Simulation summary

ZrAuCu4 (space group F-43m), +0.8% biaxial strain in the (111) plane by r2SCAN+SOC => near-Fermi-level density of states (DOS, window half-width ≈ 0.2 eV) 0.533 states/eV per atom, strain-induced change in total energy 1.626 meV atom⁻¹, half-trace of the in-plane stress tensor (compression negative) 2.311 GPa
V2CO (space group P4/mmm, tetragonal) by r2SCAN meta-GGA (remark: not the ground state; doubtful; without LO-TO splitting) => top zone-centre optical mode 608 cm⁻¹
Si (space group C2/m, monoclinic), +2% uniaxial strain along [100] by spline MEAM (force field) => volume 20.5 A^3/atom [experimental value: unstrained Si (Fd-3m): volume = 20.02 Å³/atom (298 K, diffraction)]
Pd3In (space group Pm-3m), +0.8% uniaxial strain along [110] by r2SCAN meta-GGA => crystallographic density Dx 11.25 g/cc, average nearest-neighbor distance 2.823 angstrom, min. Pd–1NN distance 2.823 angstrom, maximum first-shell Pd–neighbour separation r_max 2.850 angstrom, average lateral strain -0.310 %
Cs2GeF2Cl4 (space group I4/mmm, tetragonal), +1% biaxial strain in the (001) plane by r2SCAN+D3(BJ)-ATM => calculated band-gap energy 3.69 eV
PtCuAl (space group Ama2) by GAM (remark: doubtful: it relaxed to a cell whose proportions differ from the given one's by over 8%) => formation enthalpy -0.51 eV per atom
Ti4TaCo3 (space group P4/mmm, tetragonal) by SG4 => near-Fermi-level density of states (DOS, window half-width ≈ 0.2 eV) 1.036 states/eV per atom
LaPtCu2 (space group R3m) by HSE06 hybrid DFT => volume 19.8 A^3/atom
Ba2Sb2O5 (space group P2_1/c, monoclinic) by GW (G₀W₀@r2SCAN) => calculated minimum vertical band gap 3.101 eV
tetragonal BaWO4, -3% biaxial strain in the (001) plane by BLYP => calculated band-gap energy 4.88 eV
In2GaAlAs4 (space group P3m1, trigonal) by DFT (PBEsol) => lowest Γ-point phonon frequency excluding acoustic modes (imaginary reported as negative) 36.15 cm⁻¹
ScSb2Se2S2Br (space group C2/m), +2% uniaxial strain along [010] by SevenNet-0+D3(BJ) (machine-learned potential) => volume 23.8 A^3/atom
Ba3Lu4O9 (space group R3, rhombohedral), +1.5% uniaxial strain along [1-100], other dimensions held by DD-r2SCANH => calculated minimum vertical band gap 6.002 eV [experimental value: unstrained Ba3Lu4O9 (R3): band gap = 5.64 eV (powder, diffuse reflectance)]
BiSb3S4Te2 (space group Cm) by HSE06+D3(BJ) => calculated band-gap energy 0.84 eV
TiNb2CoIr2Al6 (space group Cmmm, orthorhombic) by HSE06 hybrid DFT => formation enthalpy -0.68 eV per atom
MnV2O4 (space group Fd-3m) by WC (remark: not the ground state) => near-Fermi-level density of states (DOS, window half-width ≈ 0.4 eV) 0.782 states/eV per atom, spin polarisation near the Fermi level 76.62 %, maximum site-projected spin moment 3.822 Bohr magnetons [experimental value: ordered moment = 4.2 μB (for Mn, roughly, at 5 K, by neutron diffraction, on a powder)]
FrBrCl (space group C2/m, monoclinic), at 3 GPa by DFT (PBEsol) => lowest Γ-point phonon frequency excluding acoustic modes (imaginary reported as negative) 20.48 cm⁻¹, one-third of the trace of the high-frequency dielectric tensor 4.054, orientationally averaged refractive index in the long-wavelength limit 2.013
B11 TiAg, +0.8% uniaxial strain along [110] by r2SCAN meta-GGA => volume 17.2 A^3/atom [experimental value: unstrained TiAg (P4/mmm): volume = 17.17 Å³/atom (diffraction)]
Rh2Al2Sn (space group P-3m1, trigonal) by PET-OMat-S (machine-learned potential) => volume 17.2 A^3/atom
K2CdSnO4 (space group I-4) by MACE-MPA-0 (machine-learned potential) (remark: doubtful: it relaxed to a cell whose proportions differ from the given one's by over 8%) => formation enthalpy -1.59 eV per atom
Ta2NbWRu2 (space group Cmmm, orthorhombic) by HSEsol => near-Fermi-level density of states (DOS, window half-width ≈ 0.2 eV) 0.378 states/eV per atom
NaLi2Sb (space group R3m) by r2SCAN meta-GGA => conduction-band effective mass 0.20 m_e
Al2B3N5 (space group I-4m2, tetragonal), +1% biaxial strain in the (100) plane by mBJ => calculated minimum vertical band gap 4.699 eV
VRuPt2 (space group P4/mmm, tetragonal) by DFT (PBEsol) => lowest Γ-point phonon frequency excluding acoustic modes (imaginary reported as negative) 97.33 cm⁻¹